First-principles data

Formula	Space group	System	Functional	Remark	Calculated band-gap energy [eV]	observed
ZrO2	P42/nmc	(100) surface, 9.0 Å film	DFT-PBE	-	3.06	bulk ZrO2 (tetragonal, P42/nmc): band gap = 5.8 eV
rutile GeO₂	P4₂/mnm	(100) face, 15.6 Å film	DFT (LDA)	-	2.20	bulk GeO2 (rutile, P42/mnm): band gap = 4.68 eV (10 K, optical absorption)
Sc₅InN₆	C2/m	(100) face, 14.3 Å film	DFT-PBEsol	doubtful: the gap is so narrow that the bands may be crossed or inverted	0.10	-
YSc₂InN₄	I4/mmm	(100) face, 11.6 Å film	DFT-PBEsol	-	0.90	-
PtNiGeSi	Pmc2₁	(010) face, 6.0 Å film	DFT-PBEsol	-	0.00	-
NbW₂	P-3m1	(10-10) face, 15.6 Å film	DFT-PBEsol	-	0.00	-
w-BN	P63mc	(10-10) surface, 11.1 Å film	non-SCC DFTB+LJ (tight binding)	-	4.32	bulk BN (phase not stated): band gap = 6.4 eV (300 K, indirect)
TaNb₂N₃	R32	(10-10) face, 7.4 Å film	DFT-PBE	-	0.00	-